{"compound": "K2CaMn2Te4", "space_group": "No. 8", "method": "PET-OMat-S (machine-learned potential)", "remark": "without LO-TO splitting", "ω_max(Γ) [cm-1]": 211}
{"compound": "HfSe3", "space_group": "No. 63", "method": "LDA", "density of electronic states g(E) within roughly 0.2 eV on either side of the Fermi level [states/eV per atom]": 0.263}
{"compound": "NbMo3Se2Te6", "space_group": "No. 156", "method": "rev-vdW-DF2", "E_form [eV/atom]": -0.37}
{"compound": "DyCu2Pb", "space_group": "No. 225", "method": "r2SCAN", "elastic Debye temperature θ_D [K]": 176.1}
{"compound": "Mg3ZnS4", "space_group": "No. 215", "method": "r2SCAN", "density [g/cm^3]": 2.536, "average nearest-neighbor distance ⟨d_NN⟩ [Å]": 2.391, "cell parameter a [Å]": 5.588, "mean distance between the magnesium site and the 4 closest atoms [Å]": 2.440}
{"compound": "K2CO3", "space_group": "No. 11", "method": "TASK", "theoretical direct gap E_g,dir [eV]": 6.749}
{"compound": "Sn5S2SeTe2", "space_group": "No. 166", "method": "optPBE-vdW", "atomic volume [Å^3/atom]": 29.1}
{"compound": "Ge3Bi2Te6", "space_group": "No. 166", "method": "HSE06", "theoretical energy gap [eV]": 0.97, "lab value": "band gap 0.24 eV (0 K, intrinsic conductivity against temperature)"}